Compound; Symmetry; lab value; Theory; Remark; Result
CdI2-type MgI₂; P3̄m1; volume = 34.18 Å³/atom (150 K, diffraction); r2SCAN-L; -; average volume per atom 35.6 Å³/atom
Ce7Ni3; P63mc; -; rev-vdW-DF2; -; m_spin(Ce) 0.00 μ_B
NaCl-type BaO; -; formation enthalpy = -548.1 kJ/mol, or -2.84 eV/atom (cubic, 298 K); vdW-DF-cx; -; formation energy from the elements -2.70 eV/atom
Li₂GeO₃; Cmc2₁; -; AM05; -; "C33 122 GPa; C44 52.1 GPa; C66 35.2 GPa"
Fe2P-type Pt₂Ge; -; a = 6.68, c = 3.53 Å (Fe2P type); r²SCAN; -; "unit-cell parameter a 6.734 Å; length of lattice vector c 3.563 Å"
BaGd2ZnO5; Pnma; -; HSEsol; of the electrons alone, at long wavelengths; "RI 2.04; linear birefringence 0.0218"
AuIn₂; Fm3̄m; formation enthalpy = -18 kcal/mol (298.15 K); HSE06+D3; -; formation energy from the elements -0.24 eV/atom
fcc Ca; Fm3̄m; volume = 43.34 Å³/atom (diffraction); HSEsol; -; average volume per atom 42.5 Å³/atom
Sr2YNbO6; P21/c; -; revPBE+D3; -; electronic dielectric constant 4.56
1T-TiSe2; P-3m1; -; revPBE; it relaxed far from the starting structure; formation energy from the elements -1.09 eV/atom
Er; P63/mmc; a = 3.559, c = 5.585 Å (hcp, 297 K); vdW-DF-cx; -; "unit-cell parameter a 3.519 Å; length of lattice vector c 5.460 Å"
SbAs; R3m; a = 4.066, c = 10.889 Å (single crystal, 295 K, single-crystal X-ray diffraction); r2SCAN+D3; -; "unit-cell parameter a 4.048 Å; length of lattice vector c 10.853 Å"
ZnB₁₂O₁₄(OH)₁₀; P2₁/c; -; HSEsol; -; calculated bandgap energy 7.83 eV
skutterudite CoSb₃; -; longitudinal speed of sound = 4623 m/s, or 4.623 km/s (skutterudite, 298 K), transverse speed of sound = 2.64 km/s, Debye temperature = 307 K (from the speed of sound); LAK; -; "P-wave velocity 4.61 km/s; transverse acoustic velocity 2.87 km/s; Debye temperature TD 323 K"
Ni₂Si; Pnma; a = 4.99, b = 3.72, c = 7.06 Å (diffraction, on the paper's own axes); r2SCAN+D3; -; "unit-cell parameter a 4.891 Å; length of lattice vector b 3.684 Å; length of lattice vector c 6.976 Å"
ottemannite Sn2S3; Pnma; volume = 23.28 Å³/atom (diffraction); r²SCAN; -; average volume per atom 24.9 Å³/atom